[rigid-ion Morse (force field)] Zn2SnGeO6 (R3), under 16 GPa pressure: volume per atom = 9.7 A^3/atom
[SCAN] ordered Cd0.5Zn0.5Se (P3m1): volume per atom = 25.4 A^3/atom
[r²SCAN] ordered Ge0.5Si0.5O2 (Fmmm): volume per atom = 19.3 A^3/atom
[GGA-PBE] TaVS5 (I4mm), under 2 GPa pressure: volume per atom = 30.8 A^3/atom
[PET-OMAD-S (machine-learned potential)] BaCaZr2O6 (P4/mmm): volume per atom = 14.2 A^3/atom
[SevenNet-0 (machine-learned potential)] Ba2LaRuO6 (P-1), under uniaxial strain of -1% in the [100] direction: volume per atom = 16.1 A^3/atom [expt.: unstrained Ba2LaRuO6 (P-1): volume 15.59 Å³/atom (diffraction)]
[GGA-PBE] L12 Pd3Fe (Pm-3m), (001) plane strained biaxially by +2.4%: volume per atom = 14.9 A^3/atom
[MACE-MPA-0 (machine-learned potential)] ScCu2GaO4 (P-3m1), (0001) plane strained biaxially by -1.5%: volume per atom = 12.1 A^3/atom
[PET-OMAD-S+D3(BJ) (machine-learned potential)] ordered MgS0.5Se0.5 (F-43m): volume per atom = 23.5 A^3/atom
[GGA-PBE] ordered PbS0.5Se0.5 (R-3m): volume per atom = 28.4 A^3/atom
[GGA-PBE] InAl2N3 (Cmc21), -1% biaxial strain in the (001) plane: volume per atom = 12.0 A^3/atom
[MACE-MPA-0 (machine-learned potential)] CrTiCN (Cm), (001) plane strained biaxially by -1.2%: volume per atom = 8.6 A^3/atom
[GGA-PBEsol] Ti4C3N (Pm-3m), under uniaxial strain of +3% in the [001] direction: volume per atom = 9.9 A^3/atom
[rev-vdW-DF2] Ge2SbScO5 (P3m1): volume per atom = 14.8 A^3/atom
[rigid-ion Morse (force field)] ordered Zr0.5Ti0.5O2 (I-4m2), (001) plane strained biaxially by -1%: volume per atom = 12.8 A^3/atom
[r2SCAN+rVV10] Zn2NiO3 (P-3m1), (0001) plane strained biaxially by -2%: volume per atom = 9.2 A^3/atom
[PET-OMat-S (machine-learned potential)] Ga4AlAs2Sb3 (R3m): volume per atom = 27.6 A^3/atom
[GGA-PBE] PtSi2C2Sn (Imm2), under uniaxial strain of -1% in the [100] direction: volume per atom = 14.3 A^3/atom
[GGA-PBE] Bi2RuFeO6 (R3): volume per atom = 12.8 A^3/atom
[GGA-PBE] TiNbVN3 (P3m1), -0.8% biaxial strain in the (11-20) plane: volume per atom = 9.7 A^3/atom
[PET-OMat-S (machine-learned potential)] Y2MnAlO6 (R-3): volume per atom = 11.0 A^3/atom
[r²SCAN] Mg2CuZnS4 (P4mm): volume per atom = 16.5 A^3/atom
[MACE-MPA-0+D3(BJ) (machine-learned potential)] SnSSe (Cc): volume per atom = 27.8 A^3/atom
[GGA-PBE] LiBiGe2O6 (P4/mmm): volume per atom = 10.9 A^3/atom
[rev-vdW-DF2] Sn2NF (Pmn21): volume per atom = 18.9 A^3/atom
[GGA-PBE] HfRuSi2 (Pmma): volume per atom = 15.7 A^3/atom
[SevenNet-0 (machine-learned potential)] ZrVN2 (Pmmm): volume per atom = 10.8 A^3/atom
[GGA-PBE] cuprite Cu2O: volume per atom = 13.3 A^3/atom [expt.: volume 12.96 Å³/atom (diffraction)]
[r2SCAN+D3(BJ)] CuSe (F-43m): volume per atom = 19.8 A^3/atom [expt.: CuSe (P63/mmc): volume 19.31 Å³/atom (diffraction)]
[PET-OMat-S (machine-learned potential)] La2YTaO7 (Cmmm), under 7.5 GPa pressure: volume per atom = 14.2 A^3/atom
[rev-vdW-DF2] HfSn2S6 (C2/m), under 4.5 GPa pressure: volume per atom = 20.9 A^3/atom
[SevenNet-l3i5 (machine-learned potential)] CaZrMn2Co2 (Imm2), (001) plane strained biaxially by -1%: volume per atom = 14.7 A^3/atom